Computed values

TlHfSe2Cl (100) surface (P21/m), 8.2 Å film
functional: PET-MAD-S 1.6 (machine-learned potential)
surface energy σ: 0.17 J/m2

In6GaAs6Sb (P1), neutral In interstitial, 28-atom cell
functional: HSE06
computed largest energy gap near the Fermi level: 0.538 eV
computed E_gap (HOMO-LUMO): 0.000 eV

SrTiF6 (Fm-3m)
functional: PBEsol
lowest zone-centre optic mode frequency (negative when imaginary): 18.86 cm-1

Li4Mg2Sn2SeS7 (P1)
functional: r2SCAN
mean interatomic distance between selenium and its 4 nearest neighbouring atoms: 2.558 Å

Sr3MgAl8 (R3m)
functional: r2SCAN
electronic DOS in a window of about ±0.4 eV centered on the Fermi energy: 0.505 states/eV per atom

Zr2W2C3 (R-3m)
functional: HSE06
electronic DOS in a window of about ±0.4 eV centered on the Fermi energy: 0.246 states/eV per atom

Fe5NiAl6 (010) surface (Cmmm), 6.0 Å film
functional: PBEsol+SOC
work function Φ: 4.78 eV

Pd7Au2 (C2/m)
functional: EAM (force field)
atomic volume: 15.2 Å3/atom

melilite-type Ba2CuGe2O7, N_O (next to 2 Ge), 1 in 28
functional: HSE06
remark: doubtful: it includes the strain energy of another functional's geometry
substitutional energy: 5.03 eV

Ga4Al4As6BiSb (Pm)
functional: GFN1-xTB (tight binding)
highest phonon frequency at q = 0 for the cell used in the calculation: 378.9 cm-1
Ga2Al2As3Sb–Ga2Al2As3Bi mixing energy (R3m endmembers as reference): -2.116 meV per atom

Y3AlSe2 (001) surface (Immm), 12.7 Å film
functional: PBEsol
surface energy σ: 1.13 J/m2

YAgW2O8 (C2/m), neutral V_O (site 3 of 5), 24-atom cell, from the pure elements
functional: WC
remark: doubtful: it includes the strain energy of another functional's geometry
energy of formation: 5.00 eV

TiGeSe6 (P-1), titanium-site vanadium, 1 in 4
functional: rVV10
net magnetic moment of the simulation cell (spin only): 1 Bohr magnetons
largest on-site spin moment: 1.026 Bohr magnetons

TaNb4VC3 (P3m1), O_C (next to 3 Nb and 3 V), 1 in 12
functional: HSE06
substitutional energy: -1.85 eV

Cu3Au-type TiPt3
functional: MACE-MPA-0 (machine-learned potential)
atomic volume: 15.3 Å3/atom
measured: volume 14.80 Å³/atom (diffraction)

NbPd4 (I4/m), (100) surface, 15.6 Å film
functional: HSE06
electronic DOS in a window of about ±0.2 eV centered on the Fermi energy: 0.426 states/eV per atom

delafossite PdCoO2 (R-3m), Cu_Pd, 1 in 7
functional: PBEsol
substitutional energy: 0.09 eV

Zr3Rh2AuAl3 (10-10) surface (P-62m), 6.3 Å film
functional: HSE06
electronic DOS in a window of about ±0.2 eV centered on the Fermi energy: 0.542 states/eV per atom

Ca4LaSe5 (I4/mmm)
functional: vdW-DF
remark: doubtful: it includes the strain energy of another functional's geometry
formation energy: -2.16 eV atom⁻¹

Nb6Si5 (C2/c)
functional: BEEF-vdW
electronic DOS in a window of about ±0.4 eV centered on the Fermi energy: 0.544 states/eV per atom

Y6CoCu5 (001) surface (Immm), 7.2 Å film
functional: HSE06
remark: doubtful: it includes the strain energy of another functional's geometry
surface energy σ: 1.13 J/m2

BaLaAgS3 (010) surface (P21/m), 8.5 Å film
functional: vdW-DF2
IP: 5.03 eV

MnCo3Al4 (P4/mmm)
functional: PBEsol
elastic stiffness constant C13: 130.9 GPa
elastic stiffness constant C33: 244.2 GPa
elastic stiffness constant C44: 151.0 GPa
largest on-site spin moment: 1.958 Bohr magnetons
νH: 0.239
polycrystalline P-wave velocity: 7.340 km/s

RbKZnGe (Amm2), neutral K_i, 32-atom cell
functional: r2SCAN+rVV10
remark: doubtful
net magnetic moment of the simulation cell (spin only): 0.250 Bohr magnetons
largest on-site spin moment: 0.013 Bohr magnetons

YFePdSi2 (I-4m2)
functional: TM
electronic DOS in a window of about ±0.4 eV centered on the Fermi energy: 0.557 states/eV per atom

RhTe6Br3 (R-3c), Se_Br, 1 in 12
functional: PET-OMat-S+D3(BJ) (machine-learned potential)
substitutional energy: 1.23 eV

MgPbSn4Se6 (P2/m), neutral Se vacancy (site 3 of 4), 24-atom cell
functional: PBEsol
computed E_gap (HOMO-LUMO): 0.000 eV

In3Ga5As7Sb (Pm)
functional: r2SCAN
mean interatomic distance between indium and its 4 nearest neighbouring atoms: 2.648 Å

CV2 (P-3m1), Sn_V, 1 in 18
functional: HSE06
electronic DOS in a window of about ±0.4 eV centered on the Fermi energy: 0.370 states/eV per atom

Ba3Ca3AsP5 (R3)
functional: r2SCAN
formation energy: -1.26 eV atom⁻¹

YAgSi (010) surface (Pnma), 8.3 Å film
functional: r2SCAN
electronic DOS in a window of about ±0.2 eV centered on the Fermi energy: 0.259 states/eV per atom

ZrPtGe (P63mc)
functional: PBEsol
computed bandgap energy: 0.00 eV